AuSbTe$_{2}$ (space group R3m)
functional: PBEsol
lattice constant a: 4.145 Å
lattice constant c: 21.28 Å
density: 9.029 g/cm³
mean distance to the nearest neighbour: 2.870 Å
shortest distance between two atoms: 2.785 Å

Nb$_{3}$CP$_{2}$ (space group R32)
functional: PBEsol
lattice constant a: 5.611 Å
lattice constant c: 9.406 Å

AuInSn$_{2}$ (space group P4/mmm)
functional: PBEsol
lattice constant a: 3.398 Å
lattice constant c: 8.135 Å
density: 9.708 g/cm³
mean distance to the nearest neighbour: 3.065 Å
shortest distance between two atoms: 2.974 Å

ordered Cd$_{0.2}$Hg$_{0.4}$Zn$_{0.4}$Te (space group Imm2)
functional: PBEsol
lattice constant a: 4.470 Å
lattice constant b: 4.473 Å
lattice constant c: 31.70 Å

ordered Ta$_{0.5}$Nb$_{0.5}$C (space group P4/mmm), hafnium dopant on a niobium site, 1 of 8 replaced
functional: r2SCAN
lattice constant a: 3.170 Å
lattice constant c: 4.482 Å
mean distance from the doped site to its 6 nearest neighbours: 2.252 Å
change in volume per atom: 0.582 %

ordered Al$_{1.5}$In$_{0.5}$O$_{3}$ (space group R3)
functional: r2SCAN
lattice constant a: 4.952 Å
lattice constant c: 13.31 Å

ordered Mg$_{0.125}$Zn$_{0.875}$O (space group Pm), copper dopant on a zinc site (site 7 of 7), 7.14% Cu doping
functional: PBE
lattice constant a: 7.758 Å
lattice constant b: 3.289 Å
lattice constant c: 7.767 Å
mean distance from the doped site to its 4 nearest neighbours: 2.013 Å
change in volume per atom: -0.149 %

Sn3Ge3N8 (space group Pm)
functional: PBEsol
lattice constant a: 8.273 Å
lattice constant b: 3.243 Å
lattice constant c: 8.451 Å

scheelite HfGeO$_{4}$
functional: PBEsol
lattice constant a: 4.853 Å
lattice constant c: 10.48 Å
experimental value: a = 4.85, c = 10.5 Å (scheelite)

A15 Ta$_{3}$Sn, hafnium dopant on a tantalum site, 16.7% Hf doping
functional: PBEsol
lattice constant a: 5.301 Å
mean distance from the doped site to its 14 nearest neighbours: 3.086 Å
change in volume per atom: 2.153 %

Si6CGe5 (space group Pmm2)
functional: PBE
lattice constant a: 3.820 Å
lattice constant b: 11.54 Å
lattice constant c: 5.374 Å

ordered Hf$_{0.5}$Ti$_{0.5}$N (space group P4/mmm), selenium dopant on a nitrogen site (next to 2 Hf and 4 Ti), 1 of 16 replaced
functional: PBEsol
lattice constant a: 3.127 Å
lattice constant c: 4.470 Å
mean distance from the doped site to its 6 nearest neighbours: 2.463 Å
change in volume per atom: 4.580 %

ordered Sn$_{0.25}$Ge$_{0.5}$Si$_{0.25}$O$_{2}$ (space group Pm)
functional: r2SCAN
lattice constant a: 4.430 Å
lattice constant b: 2.915 Å
lattice constant c: 8.931 Å
density: 6.049 g/cm³
mean distance to the nearest neighbour: 1.861 Å
mean distance from Sn to its 6 nearest neighbours: 2.027 Å

Zr$_{3}$Ge$_{3}$N$_{8}$ (space group R$\bar{3}$m)
functional: PBEsol
lattice constant a: 6.084 Å
lattice constant c: 15.47 Å

WMoS4 (space group P-6m2), P substituting for S (next to 3 W), 1 in 16
functional: PBE+D3(BJ)
lattice constant a: 3.162 Å
lattice constant c: 11.90 Å
mean distance from the doped site to its 3 nearest neighbours: 2.417 Å
change in volume per atom: -0.945 %

Na2MoO4 (space group Fd-3m)
functional: PBEsol
lattice constant a: 9.090 Å
density: 3.643 g/cm³
mean distance to the nearest neighbour: 1.951 Å
mean distance from Mo to its 4 nearest neighbours: 1.776 Å
experimental value: a = 9.108 Å (298 K), density = 3.6 g/cm³ (cubic, H1_1 type)